Computed values

[r²SCAN+rVV10] Ga3Ir2Ru2Hf [I-42d]: magnetic moment = 0.00 μB/atom
[HSE06] InZn2OF5 [Pmn21]: calculated least direct gap = 4.12 eV
[the Boltzmann equation for a metal (on r²SCAN's electron-phonon coupling, with PBEsol's spin-orbit correction)] In2AsTe [R-3m], spin-orbit: if heavy: phonon-limited resistivity at 300 K in r2SCAN, with any correction for spin-orbit coupling = 12.26 μΩ cm, phonon-limited resistivity at 300 K along the best direction in r2SCAN, with any correction for spin-orbit coupling = 11.66 μΩ cm, ratio of the highest to the lowest resistivity by direction in r2SCAN, with any correction for spin-orbit coupling = 1.17, mean free path of electrons at 300 K in r2SCAN, with any correction for spin-orbit coupling = 16.0 nm, Drude lifetime of the electrons at 300 K in r2SCAN, with any correction for spin-orbit coupling = 11.8 fs, resistivity at 300 K of a square wire 8 nm wide in r2SCAN, with any correction for spin-orbit coupling = 35.2 μΩ cm
[r²SCAN+rVV10] Sn2Rh3Zr3Li3Si [Imm2]: magnetic moment = 0.00 μB/atom
[r2SCAN] vacancy-ordered double perovskite cesium hexachlorostannate [Fm-3m]: formation energy = -1.80 eV/atom
[r2SCAN] Rb2Mo3O12Se [P31c]: magnetic moment = 0.00 μB/atom
[Meep, on r²SCAN] Mo3Al2Ge4 [C2]: wire-grid extinction ratio at 365 nm = 56.2 dB, wire-grid transmittance at 365 nm = 59 %
[r²SCAN+D4] ordered Zr0.5Ti0.5Te2 [P-3m1]: calculated band gap = 0.00 eV
[r²SCAN+rVV10] Sc2TeS2 [Immm]: density = 3.77 g/cm³, energy above competing phases = 25 meV/atom, cohesive energy = 5.35 eV/atom
[r2SCAN] D03 CoFe3, (110) face: surface energy = 2.60 J/m2
[DD-r²SCANH with spin-orbit coupling] ordered LiGa1.5Al0.5AsTe2 [P-4m2]: excess of the least direct gap over the band gap by DD-r2SCANH = 0.03 eV
[r²SCAN+rVV10] lead(IV) sulfide (PbS2) [P-3m1]: volume = 24.3 Å³/atom
[r²SCAN+U] Ag2MnO3 [P41212]: volume = 12.9 Å³/atom
[r²SCAN+U] tetragonal strontium molybdate: calculated band gap = 4.20 eV
[r2SCAN] Ni3GaH [Pm-3m]: magnetic moment = 0.00 μB/atom
[a learned potential, harmonic, on a structure that the potential relaxed and DFT didn't] hafnium tungstate (HfW2O8) [C2/m]: lowest optical phonon at Γ (negative if imaginary) by a learned potential = 53 cm⁻¹, highest phonon at Γ without the LO shift by a learned potential = 1033 cm⁻¹, lowest phonon among the waves that double the cell (negative if imaginary) by a learned potential = 33 cm⁻¹, most imaginary phonon (negative, or 0 if there is none) by a learned potential = 0 cm⁻¹, top of the phonon spectrum by a learned potential = 1036 cm⁻¹, mean phonon frequency by a learned potential = 386 cm⁻¹
[r²SCAN+rVV10] BiLa2NaSeS [R3m], (01-15) face (remark: may be polar): surface energy = 0.54 J/m2
[HSE06] 4H-gallium selenide: calculated band gap = 1.86 eV [expt.: GaSe (P63mc): band gap 2.3 eV (film, 3 layers, 77 K, scanning tunnelling spectroscopy)]
[r2SCAN] CdZn2P2 [P-3m1]: bulk modulus = 80 GPa
[HSE06] SnCdAg2Se3S [Cm]: calculated least direct gap = 0.82 eV
[r2SCAN] Sn12Ga3K3Ge8 [Pm-3n], (100) face: surface energy = 0.72 J/m2
[r2SCAN] Cs8Po [I4/m], wavelength: 555, thickness: 200: least plasma energy over polarisations = 1.01 eV, ratio of the second-greatest to the greatest of the three principal plasma energies = 0.41, width of the clear window above the lowest plasmon = 1.27 eV, reflectance at 555 nm = 6 %, plasmonic quality −ε1/ε2 at 555 nm = 0.00, lightness L* = 34
[HSE06] Rb3Zn7TlSn6Sb10 [R3c]: calculated band gap = 0.50 eV
[HSE06] TaMg2N3 [C2/m]: calculated band gap = 2.15 eV